DFT results

According to PBEsol, B4 V1 Y1 [P6/mmm] has a V/N of 9.5 A^3/atom. According to PBEsol, ordered Cs₀.₅Rb₀.₅AgBr₀.₅Cl₁.₅ [Cm] has a V/N of 31.0 A^3/atom. At the HSE06 level, ZrZnIn2 [P4/mmm] shows a V/N of 20.1 A^3/atom. According to r2SCAN, Ti2PtPdSi2 [Pmn21] has a V/N of 14.7 A^3/atom. According to r2SCAN+rVV10+SOC, Cl2 Pt1 Te1 [P2₁/m] has a V/N of 25.2 A^3/atom. According to vdW-DF3-opt2, As3 Ba1 [C2/m] ((001) in-plane biaxial strain of +1.6%) has a V/N of 28.0 A^3/atom. According to mBEEF, Hg1 In4 S1 Sb4 [R3m] (remark: doubtful: the cell isn't fully relaxed) has a V/N of 33.6 A^3/atom. According to r2SCAN, pyrite-type magnesium dioxide (-3% strain applied along the [001] axis) has a V/N of 9.3 A^3/atom. According to r2SCAN, Ga3AlAs4 [P-4m2] has a V/N of 22.8 A^3/atom. According to r2SCAN+rVV10, Pt1 Ta1 [Cmcm] has a V/N of 16.5 A^3/atom. According to r2SCAN, Cl6 In1 Mg1 Tl1 [P312] has a V/N of 29.3 A^3/atom. At the r2SCAN+D3(BJ) level, RbNaCdO2 [C2/m] shows a V/N of 18.1 A^3/atom. According to GFN1-xTB (tight binding), ordered Si₀.₅Ge₀.₂₅Sn₀.₂₅ [P3m1] (at 0.5 gigapascals) has a V/N of 24.4 A^3/atom. At the rigid-ion Morse (force field) level, BaZnO2 [Cmcm] shows a V/N of 15.5 A^3/atom. As measured, BaZnO2 (P3121) has a volume of 17.00 Å³/atom (diffraction). At the AM05 level, tetragonal lead titanium oxide shows a V/N of 12.6 A^3/atom. In the lab, it shows a volume of 12.63 Å³/atom (diffraction). According to r2SCAN+D4, B2 N1 P1 [Pmn2₁] has a V/N of 8.6 A^3/atom. At the HSE06 level, Be1 Hg1 Mg1 S3 [Imm2] ((001) in-plane biaxial strain of -3%) shows a V/N of 19.9 A^3/atom. According to r2SCAN+rVV10, Al2 Se5 [C2/m] (-2% strain applied along the [010] axis) has a V/N of 24.7 A^3/atom. According to vdW-DF2, Sr2CoIrIn4 [Amm2] (remark: doubtful: it relaxed to a cell whose proportions differ from the given one's by over 8%) has a V/N of 26.4 A^3/atom. According to PBEsol, Co1 Mn1 Ni1 Pt1 [Pmmm] ((001) in-plane biaxial strain of -1.5%) has a V/N of 11.7 A^3/atom. According to PBEsol, zinc-blende beryllium selenide ((001) in-plane biaxial strain of +1%) has a V/N of 17.1 A^3/atom. At the PET-MAD-S 1.6 (machine-learned potential) level, Au2 Ba1 Ga1 In1 [F222] shows a V/N of 24.8 A^3/atom. According to HISS, CaMg2La [Fm-3m] has a V/N of 31.9 A^3/atom. At the r2SCAN level, molybdenum(IV) oxide [Fm3̄m] shows a V/N of 9.9 A^3/atom. In experiments on MoO2 (P21/c), the volume is 10.96 Å³/atom (diffraction).